Computed values

PET-OMat-S (machine-learned potential) gives orthorhombic C₃Si₂Ti (Cmc2₁, No. 36) a volume of 11.3 Å^3/atom. PET-MAD-S 1.6 (machine-learned potential) predicts that In7Pb5 (Pmm2) (+1.5% biaxial strain in the (001) plane) (remark: doubtful: it relaxed to a cell whose proportions differ from the given one's by over 8%) has a volume of 28.5 Å^3/atom. MACE-MPA-0 (machine-learned potential) predicts that tetragonal LaLu₂O₆Y (P4/mmm, No. 123) has a volume of 14.9 Å^3/atom. GGA-PBEsol predicts that hexagonal Ag₃Gd₃GeSi₂ (P6̄2m, No. 189) has a volume of 19.9 Å^3/atom. MACE-MPA-0 (machine-learned potential) predicts that ScCuO3 (Pbcm) has a volume of 11.1 Å^3/atom. r²SCAN predicts that tetragonal InTa₈ (I4/mmm, No. 139) has a volume of 18.5 Å^3/atom. r²SCAN predicts that TiAg2Al (Fm-3m) has a volume of 16.4 Å^3/atom. HSE gives tetragonal Co₂GeNb₂Si (P4̄m2, No. 115) (-1.2% strain applied along the [001] axis) a volume of 14.5 Å^3/atom. HSE predicts that monoclinic Ga₂IrSr₂ (C2/m, No. 12) has a volume of 26.0 Å^3/atom. rVV10 gives β-krypton(II) fluoride (P4₂/mnm, No. 136) a volume of 19.8 Å^3/atom. GGA-PBEsol predicts that tetragonal Mn₄Nb₅Ni (P4/mmm, No. 123) has a volume of 13.9 Å^3/atom. r2SCAN+rVV10 predicts that tetragonal CoCuW (I4mm, No. 107) has a volume of 12.3 Å^3/atom. DFT-LDA predicts that trigonal PS₂ (P3̄m1, No. 164) has a volume of 17.1 Å^3/atom. In the lab, CF4 (C2/c) at ambient pressure shows a volume of 13.28 Å³/atom (diffraction). PET-OMAD-S+D3(BJ) (machine-learned potential) gives alpha-tetrafluoromethane (C2/c, No. 15) (at p = 4 GPa) a volume of 10.4 Å^3/atom. PET-OMat-S (machine-learned potential) predicts that orthorhombic Ag₅Al (Cmmm, No. 65) has a volume of 17.3 Å^3/atom. GGA-PBEsol predicts that orthorhombic Mg₂Pd₃Pt (Cmmm, No. 65) (+0.75% isotropic strain within the (001) plane) has a volume of 15.2 Å^3/atom. In experiments on Sb (R-3m), the volume is 30.21 Å³/atom (299 K, diffraction). BEEF-vdW predicts that rhombohedral elemental antimony has a volume of 33.6 Å^3/atom. r2SCAN+D3(BJ) predicts that NbTiMoS6 (P3m1) has a volume of 18.7 Å^3/atom. GGA-PBEsol predicts that tetragonal Al₂NiRu₂ (I4mm, No. 107) (-2.4% strain applied along the [001] axis) has a volume of 12.6 Å^3/atom. r²SCAN predicts that YScN2 (C2/m) has a volume of 13.1 Å^3/atom. r²SCAN gives tetragonal Fe₂NbV₃ (P4/mmm, No. 123) (remark: doubtful) a volume of 13.9 Å^3/atom. HSE gives orthorhombic O₉Pb₃RuTiZr (Amm2, No. 38) a volume of 13.1 Å^3/atom. GGA-PBEsol gives rhombohedral BaNa₆P (R3̄m, No. 166) a volume of 39.4 Å^3/atom. EAM (force field) predicts that rhombohedral Al₂CoFe₄ (R3̄m, No. 166) (at p = 2 GPa) has a volume of 12.3 Å^3/atom. PET-OMAD-S+D3(BJ) (machine-learned potential) gives monoclinic C₁₂H₁₆ZnN₂S₈ (C2/m, No. 12) a volume of 12.2 Å^3/atom. r²SCAN gives cubic GaMnPd₂ (Fm3̄m, No. 225) a volume of 14.7 Å^3/atom. GGA-PBEsol predicts that orthorhombic Au₂BiCs₄P (Amm2, No. 38) has a volume of 38.2 Å^3/atom. PET-OMAD-S (machine-learned potential) predicts that monoclinic Ag₄Cs₆KP₄Rb (Cm, No. 8) has a volume of 32.1 Å^3/atom. r²SCAN predicts that rhombohedral C₄NiS₈Ta₈ (R3̄m, No. 166) (+1% isotropic strain within the (0001) plane) (remark: doubtful) has a volume of 15.5 Å^3/atom. In the lab, unstrained In2O3 (R-3c) shows a volume of 12.61 Å³/atom (diffraction). PET-MAD-S 1.6 (machine-learned potential) predicts that orthorhombic In₂O₃ (indium sesquioxide) (Cmc2₁, No. 36) (+3% isotropic strain within the (001) plane) has a volume of 19.8 Å^3/atom. PET-OMAD-S (machine-learned potential) predicts that Mg4Ag4Bi3Sb (I4mm) has a volume of 22.6 Å^3/atom. GGA-PBEsol gives Sr2Pd2Ag (P4/mbm) a volume of 23.7 Å^3/atom.